Calculated properties

- ErAu5 (F-43m, #216): MS1 calculated bandgap energy 0.00 eV
- ScZrRuPt (F-43m, #216), (001)-plane biaxial strain: +2%: HSE06 average DOS within approximately ±0.2 eV of the Fermi level 0.496 states/eV per atom, mean carrier speed at the Fermi energy 5.809 10⁵ m/s, average in-plane normal stress (+ tensile, − compressive) 1.561 GPa
- ZrAuIn (F-43m), on the lattice of TiAuIn: r2SCAN mean NN distance 2.726 Å, average nearest-neighbor distance at the 4-coordinate Zr site 2.726 Å
- Co2N (Pnnm, #58), (001)-plane biaxial strain: +1.6%: HSE06 (remark: without LO-TO splitting) ω_max(Γ) 629 cm-1
- AgCuBi (C2/m, #12): PBEsol Debye temperature derived from elastic moduli 159.8 K
- CsHO (Cmc21), +1.5% biaxial strain in the (001) plane: AK13 ⟨ε_∞⟩ 2.486, n_avg (long-wavelength limit, mean over directions) 1.577
- ScHfTaO6 (P42nm, #102), [100] axis strained uniaxially by +1.5%: PBEsol static dielectric constant 33.6
- Cu2SiS2Te (Imm2): PBEsol highest phonon frequency at q = 0 for the cell used in the calculation 515.0 cm-1
- LaCu2HgSi (I4mm, #107): PBEsol average DOS within approximately ±0.2 eV of the Fermi level 0.482 states/eV per atom, elastic stiffness constant C11 177.9 GPa, elastic stiffness constant C12 48.22 GPa, elastic stiffness constant C13 83.61 GPa, elastic stiffness constant C33 121.6 GPa, elastic stiffness constant C44 -11.12 GPa
- ZrAuAl2 (P4/mmm, #123): r2SCAN calculated bandgap energy 0.00 eV
- NaIn3Sb2Te2 (P-4m2, #115): HLE17 directional harmonic mean hole mass ⟨1/m_h*⟩⁻¹ 0.206 m0
- CaYAsS (R3m, #160): PET-OMAD-S (machine-learned potential) lowest optical phonon frequency at Γ (imaginary shown as negative) 141.8 cm-1
- KLi2As (R-3m, #166): vdW-DF2 E_f -0.70 eV/atom
- chalcopyrite CuAlS2 (I-42d, #122): TPSSh mean atomic volume 18.6 A^3/atom; vs measured: volume = 18.38 Å³/atom (diffraction)
- B2NP (P3m1, #156): r2SCAN directional harmonic mean hole mass ⟨1/m_h*⟩⁻¹ 0.313 m0
- Lu3Sb2S (P-3m1, #164): MACE-MPA-0 (machine-learned potential) mean atomic volume 25.1 A^3/atom
- Pt5Cd (P4/mmm, #123): HSE06 E_f -0.15 eV/atom
- MoInZn2 (P4/mmm, #123): r2SCAN mass density 8.247 g/cm^3, mean NN distance 2.776 Å, unit cell dimension a 2.806 Å, lattice parameter c 8.735 Å, average nearest-neighbor distance at the 12-coordinate In site 3.032 Å
- ordered Sr0.5Ca0.5AuZn (P-3m1, #164): r²SCAN+D3(BJ)-ATM+SOC E_f -0.64 eV/atom
- In4PN2Sb (P-4m2, #115): r2SCAN (remark: without LO-TO splitting) ω_max(Γ) 452 cm-1
- tetragonal MoB: vdW-DF3-opt1 mean atomic volume 10.2 A^3/atom; vs measured: volume = 10.23 Å³/atom (diffraction)
- WRh (P4/nmm, #129): HSE06 (remark: without LO-TO splitting) ω_max(Γ) 252 cm-1
- Hf2RuAl3 (R-3m): HISS (remark: without LO-TO splitting) ω_max(Γ) 483 cm-1
- Sc6P3TeSe2 (C2/m, #12): LDA (VWN) average DOS within approximately ±0.4 eV of the Fermi level 0.424 states/eV per atom
- Cs2SiAsP (Ima2, #46): HSE06 average electron effective mass 0.52 m0
- MgAs2O6 (P-31m, #162): GW (G0W0@r²SCAN) calculated bandgap energy 6.08 eV
- Fr6H2Br3Cl (Cm, #8): PBE0+SOC calculated bandgap energy 4.21 eV
- HgGaAlTe2SSe (P1): r2SCAN (remark: doubtful) static dielectric constant 13.2
- BaSi2 (P4332, #212), (001)-plane biaxial strain: +2.4%: HSE06 calculated lowest direct band-gap energy E_dir 0.358 eV, elastic strain energy 8.917 meV per atom, average in-plane normal stress (+ tensile, − compressive) 2.336 GPa; vs measured: BaSi2 (Pnma): smallest direct gap = 1.39 eV (film, 500 nm, 295 K, direct absorption edge from photocurrent spectrum)
- LaIBr2 (Cmc21, #36), [100] axis strained uniaxially by +1%: HSE06+D3(BJ) (remark: without LO-TO splitting) ω_max(Γ) 166 cm-1
- V2Sn (I4/mmm), -2% biaxial strain in the (100) plane: r2SCAN (remark: without LO-TO splitting) ω_max(Γ) 275 cm-1
- Ni5AuSn6 (R-3, #148), (0001)-plane biaxial strain: -2.25%, cell clamped out of plane: SevenNet-l3i5 (machine-learned potential) elastic strain energy 15.23 meV per atom, average in-plane normal stress (+ tensile, − compressive) -6.290 GPa